Computed values

PW91 gives HfSiC<sub>2</sub> in P3m1 a volume of 13.3 Å³/atom.

rSCAN gives calcium palladium arsenide (CaPd<sub>2</sub>As<sub>2</sub>) in I4/mmm (biaxially strained by -4.5% in the (001) plane) a volume of 18.2 Å³/atom.

DFT-PBE gives ordered Ba<sub>0.5</sub>Sr<sub>0.5</sub>TiO<sub>3</sub> in Amm2 a calculated band gap of 2.07 eV. In the lab, Ba0.5Sr0.5TiO3 (alloy, Pm-3m) shows an optical gap of 3.05 eV (film, spin-coated at 5500 rpm on Si, annealed at 850 C, Tauc plot from reflectance).

MACE-MPA-0 (machine-learned potential) gives nickel sulfide (Ni<sub>5</sub>S<sub>8</sub>) in C2/m (biaxially strained by -1% in the (001) plane) a volume of 15.7 Å³/atom.

DFT-PBE gives tantalum selenide (Ta<sub>2</sub>Se<sub>5</sub>) in Cmmm (at 1 GPa) a longest distance from Ta to its first shell of neighbours of 2.654 Å and a change in volume of -1.688 %.

DFT-PBE gives ordered SrZr<sub>0.5</sub>Ti<sub>0.5</sub>O<sub>3</sub> in Amm2 a mean electron effective mass of 0.69 m_e.

DFT (r2SCAN) predicts that fluorite TiO<sub>2</sub> has a formation energy of -3.05 eV/atom. In the lab, TiO2 (rutile, P42/mnm) shows a formation enthalpy of -944.75 kJ/mol (298.15 K, oxygen combustion calorimetry).

DFT-PBE predicts that hafnium cobalt phosphide (HfCo<sub>2</sub>P<sub>12</sub>) in C2/c has a lattice constant a of 16.71 Å, a lattice constant b of 5.752 Å, a lattice constant c of 10.84 Å and a β of the conventional cell of 117.7 °.

hybrid DFT (HSE06) predicts that a sheet of TiPt2S2Se4 (+2% uniaxial strain along a shortest lattice vector) has a calculated smallest direct gap of 1.627 eV.

rev-vdW-DF2 predicts that GaSc<sub>2</sub>BN<sub>4</sub> in Pmm2 has a volume of 14.0 Å³/atom.

DFT-PBE predicts that xenotime YPO<sub>4</sub> in I4<sub>1</sub>/amd has a volume of 12.2 Å³/atom. As measured, it has a volume of 11.94 Å³/atom (diffraction).

LDA (VWN) gives chromium selenide (CrSe<sub>2</sub>) in Pa-3 (remark: doubtful: it includes the strain energy of another functional's geometry) an energy relative to the octahedral (1T) structure of 39.47 meV/atom.

MACE-MPA-0 (machine-learned potential) gives magnesium zinc telluride (MgZn<sub>2</sub>Te<sub>3</sub>) in P3m1 a volume of 31.4 Å³/atom.

DFT-PBE predicts that MgZnO2 in P4/mmm (+1.5% uniaxial strain along [110]) has an energy relative to the unstrained cell of 1.480 meV/atom and a uniaxial stress, positive in tension of 3.132 GPa.

DFT-PBEsol predicts that FeCrSiGe in P21 (-0.5% biaxial strain in the (100) plane) has a calculated band gap of 0.00 eV.

DFT-PBE predicts that ordered ZnS<sub>0.2</sub>Se<sub>0.6</sub>Te<sub>0.2</sub> in Imm2 (biaxially strained by +0.8% in the (001) plane) (remark: doubtful) has a static dielectric constant of 11.2.

DFT-PBE predicts that In<sub>2</sub>AlSbAs<sub>2</sub> in I-4m2 (biaxially strained by -2% in the (001) plane) has an energy relative to the unstrained cell of 5.549 meV/atom and a mean in-plane stress, positive in tension of -1.537 GPa.

DFT-PBE predicts that EuZn<sub>2</sub>CSe in P3m1 (biaxially strained by -1% in the (0001) plane) has a strain normal to the (0001) plane of 0.719 %.

DFT-PBE gives the Ba-Ag-Pb compound BaAg<sub>2</sub>Pb in R-3m (cell parameters taken from BaAg<sub>2</sub>Ga) a density of states within about 0.2 eV of the Fermi level of 0.403 states/eV per atom and a mean Fermi velocity of 6.973 10⁵ m/s.

DFT-PBEsol gives ordered Si<sub>0.5</sub>Ge<sub>0.25</sub>Sn<sub>0.25</sub> in R3m (biaxially strained by -2.4% in the (0001) plane) a lattice constant a of 3.966 Å, a lattice constant c of 20.36 Å, a density of 4.445 g/cm³, a mean distance to the nearest neighbour of 2.426 Å, a shortest distance from Sn to its first shell of neighbours of 2.539 Å and a longest distance from Sn to its first shell of neighbours of 2.587 Å.

PW91 gives Ta<sub>2</sub>V<sub>2</sub>CN<sub>3</sub> in P-6m2 (remark: doubtful) a density of states within about 0.2 eV of the Fermi level of 0.541 states/eV per atom.

CHGNet 0.3.0 (machine-learned potential) gives InAlP2 in P3m1 an elastic constant C11 of 88.15 GPa, an elastic constant C12 of 63.84 GPa, an elastic constant C13 of 52.72 GPa, an elastic constant C33 of 70.82 GPa and an elastic constant C44 of -27.34 GPa.

DFT-PBE gives MgZnTe2 in P-4m2 (+0.8% biaxial strain in the (110) plane) a calculated smallest direct gap of 1.425 eV.

PBE+D3(BJ) gives ordered AlSe<sub>0.5</sub>S<sub>0.5</sub> in P-6m2 (biaxially strained by +3% in the (0001) plane) a lattice constant a of 3.745 Å, a lattice constant c of 15.72 Å, a density of 2.869 g/cm³, a mean distance to the nearest neighbour of 2.413 Å, a shortest distance from S to its first shell of neighbours of 2.370 Å and a longest distance from S to its first shell of neighbours of 2.370 Å.

r²SCAN+rVV10 gives a sheet of ordered Sn<sub>0.75</sub>Ge<sub>0.25</sub>Te (remark: doubtful) an electron affinity of 3.82 eV.

GFN1-xTB (tight binding) gives cobalt nickel silicide (CoNiSi<sub>4</sub>) in P4/mmm (biaxially strained by -1.5% in the (001) plane) an energy relative to the unstrained cell of 2.435 meV/atom and a mean in-plane stress, positive in tension of -1.674 GPa.

PBE0@PBE gives ordered InGa<sub>0.5</sub>Al<sub>0.5</sub>O<sub>3</sub> in R3 (shear strain of +4.5% between the [11-20] and [1-100] directions) a calculated band gap of 4.44 eV.

DFT (LDA) gives ordered Hf<sub>0.5</sub>Zr<sub>0.5</sub>N in P-6m2 a lattice constant a of 3.122 Å, a lattice constant c of 5.379 Å, a density of 10.89 g/cm³ and a mean distance to the nearest neighbour of 2.243 Å.

HSE06@PBE gives NiAs-type MgTe a calculated band gap of 1.51 eV. Measurements on MgTe (F-43m) find a band gap of 3.6 eV.

DFT (r2SCAN) predicts that barium indium vanadium oxide (Ba<sub>2</sub>InVO<sub>6</sub>) in P4/mmm has a formation energy of -2.61 eV/atom.

SevenNet-l3i5+D3(BJ) (machine-learned potential) predicts that Cu<sub>10</sub>Hg<sub>2</sub>Sb<sub>4</sub>S<sub>13</sub> in I-42m (+2% (001) biaxial strain, out-of-plane dimension fixed) has an energy relative to the unstrained cell of 6.466 meV/atom and a mean in-plane stress, positive in tension of 2.545 GPa.

rSCAN predicts that Zr3Si3N8 in R-3m (remark: doubtful: it includes the strain energy of another functional's geometry) has a formation energy of -1.14 eV/atom.